Simulation summary

When BN (P63mc) is calculated with HSE06+D3, the E_form is -1.38 eV atom⁻¹. As measured, BN (hexagonal, P63/mmc) has a formation enthalpy of -60.2 kcal/mol (298 K, fluorine combustion calorimetry).

When the (116) facet of ThFe2Ge2 (I4/mmm) is calculated with DFT-r2SCAN, the work function φ is 3.81 eV.

We ran the RPA on a reaction (on r²SCAN's orbitals, with some energies from r²SCAN) on rock-salt VN (reaction: release_N2) (remark: from its rivals) and found that its RPA N2 release energy is 3.17 eV per molecule.

We ran DFT-r2SCAN on Zn3In2O4 (R3m) and found that its density ρ is 6.32 g cm⁻³, its energy relative to competing phases is 20 meV/atom, its cohesive energy is 3.70 eV atom⁻¹ and its D(EF) is 0.07 per eV per atom.

We ran PBEsol+DMFT at 1200 K, paramagnetic on Rb3RhO2 (P41212) (double counting: following, kelvin: 1200) and found that its DMFT-calculated electronic gap of the paramagnet is 0.9 eV, its largest long-time local moment (z component, paramagnetic DMFT) is 1.70 μ_B and its largest equal-time local moment along one axis in DMFT is 1.89 μ_B.

When the (100) facet of FeSi (P21/c) is calculated with DFT-r2SCAN, the γ_surf is 1.81 J m⁻².

When Si2O3(SO3) (C2/m) is calculated with r²SCAN+rVV10, the magnetization M is 0.00 μ_B/atom.

When ZnMoN2 (R3m) is calculated with DFT-HSE06, the calculated smallest valence-to-conduction band separation at the same k-point is 2.46 eV.

We ran DFT-r2SCAN on Ba2CuZrN3 (Pmma) and found that its mean atomic volume is 20.2 Å3/atom.

We ran DFT-r2SCAN on the (101) surface of Mn4Rh2Cu2N (I4/mmm) and found that its γ_surf is 1.82 J m⁻².

We ran DFT-r2SCAN on NiGa2ZrN4 (P-3m1) and found that its site magnetic moment (max.) is 1.31 μ_B, its magnetic polarization J is 0.02 T and its abs((N_↑ − N_↓)/(N_↑ + N_↓)) at EF is 25 %.

When Ti3NbAs5 (Cc) is calculated with r²SCAN+rVV10, the mean atomic volume is 18.8 Å3/atom.

We ran r²SCAN+U on Fe3O4 (C2/m) and found that its mean atomic volume is 10.9 Å3/atom. In experiments on Fe3O4 (Fd-3m), the volume is 10.58 Å³/atom (293 K, diffraction).

When IrSbTe4 (P1) is calculated with r²SCAN+rVV10, the density ρ is 8.08 g cm⁻³, the energy relative to competing phases is 67 meV/atom, the cohesive energy is 3.58 eV atom⁻¹ and the D(EF) is 0.12 per eV per atom.

We ran DFT-r2SCAN on HfNb2O5 (P-1) (remark: the magnetic order is undecided) and found that its magnetization M is 0.06 μ_B/atom.

When Ba2CuTaTe5 (Cmcm) is calculated with DFT-r2SCAN, the calculated smallest valence-to-conduction band separation at the same k-point is 1.13 eV.

When Ag2HgGeTe4 (I-4) (start: HSE06) is calculated with G0W0@HSE06 with spin-orbit coupling, the class margin from G₀W₀ quasiparticle energies is 0.42 eV and the E_inv (G0W0, negative for inverted bands) is 0.42 eV.

When Cd2BeTe3 (Cmc21) is calculated with DFT-HSE06, the E_form is -0.54 eV atom⁻¹.

When InSbSiSe5 (P21/c) is calculated with r²SCAN+rVV10, the density ρ is 5.01 g cm⁻³, the energy relative to competing phases is 14 meV/atom and the cohesive energy is 3.45 eV atom⁻¹.

We ran r²SCAN+rVV10 on Mn6CN2 (I41/amd) and found that its maximum spin polarization of the current over all directions is 24 %.

We ran PBEsol+DMFT at 600 K with a fixed double counting on Ac2Fe3Si4 (Cmcm) (double counting: fixed, bands: pbesol, kelvin: 600) and found that its minimum of the magnetic-ion character at the VBM and at the CBM (DMFT, 0 if gapless or if the gap is set by a wide band) is 0.00 %.

We ran r²SCAN+rVV10 on SnSiF (P2/c) (NSP calculation) and found that its mean atomic volume is 20.2 Å3/atom.

When Ti2Co3CuGa2 (P4/nmm) is calculated with DFT-PBEsol, the E_form is -0.49 eV atom⁻¹.

We ran diffusion Monte Carlo on cohesion (with LDA's fixed nodes, against r²SCAN+rVV10) on Sb2TeSe2 (R3m) and found that its ΔE_coh (DMC − DFT) is -0.12 eV atom⁻¹.